With PBEsol, we obtain for rhombohedral lanthanum aluminate (+2% biaxial strain in the (11-20) plane) a theoretical band gap of 3.38 eV. As measured, unstrained LaAlO3 (perovskite, R-3c) has a band gap of 5.6 eV.
Calculations on hexagonal AgAl (P-6m2) (+2.4% biaxial strain in the (0001) plane) with PBE yield a theoretical band gap of 0.00 eV.
With HSE06, we obtain for CaZrAg2Pb2 (P-62m) (at 2 GPa) a theoretical band gap of 0.21 eV.
With PBEsol, we obtain for monoclinic OsFeSb3As (Pm) (+1.5% uniaxial strain along [010]) a theoretical band gap of 0.00 eV.
Calculations on A15 V3Si (Pm-3n) (+1.5% biaxial strain in the (001) plane, other dimensions held) with r²SCAN yield a theoretical band gap of 0.00 eV. When unstrained V3Si (Pm-3n) is measured, the band gap is 0 eV (a metal, no gap).
With r²SCAN, we obtain for rhombohedral H2HfWO6 (R-3) a theoretical band gap of 2.50 eV.
With rSCAN, we obtain for monoclinic TiPt3Si4 (Pm) a theoretical band gap of 0.00 eV.
Calculations on zinc-blende CdS (F-43m) (+1.5% biaxial strain in the (111) plane) with GW (G₀W₀@PBE) yield a theoretical band gap of 1.66 eV. Experiment gives unstrained CdS (sphalerite, F-43m) a band gap of 2.4 eV.
With PBE0@PBE, we obtain for rhombohedral ordered Mg0.5Zn0.5O (R3m) (-1% biaxial strain in the (10-10) plane) a theoretical band gap of 4.10 eV. As measured, Mg0.5Zn0.5O (alloy) has a band gap of 4.5 eV (film).
With r2SCAN+D3(BJ), we obtain for rhombohedral BiSbSe2Te (R3m) a theoretical band gap of 0.56 eV. In experiments on BiSbSe2Te (alloy, R-3m), the band gap is 0.16 eV (300 K, onset of infrared transmittance).
Calculations on cubic Cu2NiAl (Fm-3m) with r²SCAN yield a theoretical band gap of 0.00 eV.
Calculations on trigonal TiNb2Mo3N6 (P3m1) (+6.75% shear strain between [11-20] and [1-100]) with PBE yield a theoretical band gap of 0.00 eV.
Calculations on orthorhombic ordered In0.25Al0.75Sb (Amm2) (-1% uniaxial strain along [001]) with HSE06@PBE yield a theoretical band gap of 1.37 eV.
With BLYP, we obtain for B2 cobalt aluminide (at 10 GPa) a theoretical band gap of 0.00 eV. Measurements on CoAl (Pm-3m) at ambient pressure find a band gap of 0 eV (metallic, no gap).
With PBEsol, we obtain for 4H-germanium (P6_3/mmc) (+3.38% shear strain between [1-100] and [0001]) a theoretical band gap of 0.00 eV.
Calculations on rhombohedral In2CoNiBi2 (R3m) (+2.25% uniaxial strain along [0001]) with PBEsol yield a theoretical band gap of 0.00 eV.